Simulation summary

| Formula | Symmetry | Case | lab value | Theory | Remark | Result |
|---|---|---|---|---|---|---|
| Ba3P | P-31m | - | - | r2SCAN meta-GGA | - | cell parameter a 8.202 Å; c-axis lattice parameter 8.103 Å |
| In2GaAlO6 | P-6m2 | Cd substituting for In, 1 in 6 | - | DFT (PBE) | - | net μ_spin per cell 1 Bohr magnetons; maximum site-projected spin moment 0.113 Bohr magnetons |
| H4FeO2Cl2 | C2/m | - | a = 7.352, b = 8.561, c = 3.637 Å (298 K, X-ray powder diffraction, on the paper's own axes) | DFT (PBE) | doubtful | cell parameter a 8.015 Å |
| InAlN2(100) surface | Pmn21 | thickness t = 6.6 Å | - | DFT-LDA | doubtful: it includes the strain energy of another functional's geometry | γ_surf 1.75 J m-2 |
| SbTe2 | P-3m1 | Pb substituting for Sb, 1 in 9 | - | DFT (PBEsol) | - | cell parameter a 4.365 Å; c-axis lattice parameter 5.611 Å; average distance from the impurity site to the 6 nearest atoms 3.154 Å; atomic volume change ΔΩ/Ω_0 0.622 % |
| CdBiS2Br | C2/m | (110) surface, 7.8 Å film | - | DFT (PBE) | - | IP 6.19 eV |
| Hg3Zn2SeTe4 | R3m | - | - | MACE-MPA-0 (machine-learned potential) | - | mean atomic volume 32.8 A^3/atom |
| Cd3SiO5 | P4/nmm | neutral Cd vacancy (V_Cd) (5-fold site), 36-atom host supercell, chemical potentials taken from the elemental phases | - | PBE+D3 | doubtful: it includes the strain energy of another functional's geometry | E_form 5.29 eV |
| CdSnMoO6(11-20) surface | P312 | thickness t = 5.3 Å | - | DFT (PBE) | - | IP 7.47 eV |
| SbGaSe2Te | R3m | - | - | revPBE+D3(BJ) | - | electronic density of states near the Fermi level (within about 0.2 eV) 0.149 states/eV per atom |
| Sn2PtS4Se2 | C2/m | - | - | PBE+D3(BJ) | - | average spacing between neighboring layers 5.623 Å |
| SnO | - | As substituting for O in a sheet, 12.5% As | - | DFT (PBE) | doubtful | WF 4.56 eV |
| Bi2Te3 | R-3m | two-dimensional crystal, 1 ML | - | PET-OMat-S (machine-learned potential) | doubtful: it includes the strain energy of another functional's geometry | ΔH_f -0.22 eV/atom |
| Sb4SSe3Te2 | Cm | two-dimensional crystal, 2 layers thick | - | r2SCAN+D3(BJ) | doubtful | conduction band minimum below the vacuum level 5.33 eV |
| γ-MoC | P-6m2 | neutral Mo vacancy (V_Mo), C-rich environment, 36 atoms per supercell | - | SCAN | doubtful: it includes the strain energy of another functional's geometry | E_form 5.75 eV |
| MoSeTe | P-3m1 | two-dimensional crystal, 2 layers thick | - | GLLB-SC | - | hole effective mass m_h* harmonically averaged over directions 0.770 mₑ |
| Ga4P2SbAs | I-4 | - | - | r2SCAN+D3(BJ)-ATM | doubtful | mean clamped-ion dielectric constant 11.28; static refractive index n(0) averaged over directions 3.358 |
| Sr3Ca | Pm-3m | - | - | WC | doubtful: it includes the strain energy of another functional's geometry | enthalpy of mixing ΔH_mix with respect to pure Fm-3m calcium and Fm-3m strontium 11.27 meV atom⁻¹ |
| alpha-Si3N4 | P31c | Ga substituting for Si (site 1 of 2), 1 in 12 | - | DFT (PBEsol) | doubtful | net μ_spin per cell 0.500 Bohr magnetons; maximum site-projected spin moment 0.090 Bohr magnetons |
| wurtzite GaAs(10-10) surface | - | thickness t = 10.4 Å | GaAs (F-43m): ionisation energy 5.5 eV (photoemission threshold) | PBE0@PBE | - | IP 5.61 eV |
| NbReSi(10-10) surface | P-62m | thickness t = 5.9 Å | - | DFT (PBEsol) | - | γ_surf 3.01 J m-2 |
| InAuCuSb(11-20) surface | P3m1 | thickness t = 6.5 Å | - | PET-OMat-S (machine-learned potential) | - | γ_surf 0.63 J m-2 |
| CuAg3Cl4 | P-43m | Mg substituting for Cu, 1 in 4 | - | PET-OMat-S+D3(BJ) (machine-learned potential) | - | substitutional energy -2.45 eV |
| HfZrN2(11-20) surface | P-6m2 | thickness t = 4.7 Å | - | vdW-DF-cx | - | WF 3.19 eV |